Calculated properties

GGA-PBEsol run on BST 50/50 (BaSrTi2O6) (P4/mmm), -1.5% biaxial strain in the (001) plane finished: ΔE vs. the undeformed cell = 7.110 meV atom⁻¹, mean biaxial stress (tension positive) = -6.068 GPa
rigid-ion Morse (force field) run on ordered Ge0.25Si0.75O2 (C2/m), -0.8% biaxial strain in the (001) plane finished: mean atomic volume = 8.5 Å³ per atom
rSCAN run on Cu2Sb (P4/nmm) finished: mean atomic volume = 16.2 Å³ per atom [expt.: volume 16.28 Å³/atom (diffraction)]
GGA-PBEsol run on TiZr4HfN6 (Pm) finished: mean atomic volume = 11.3 Å³ per atom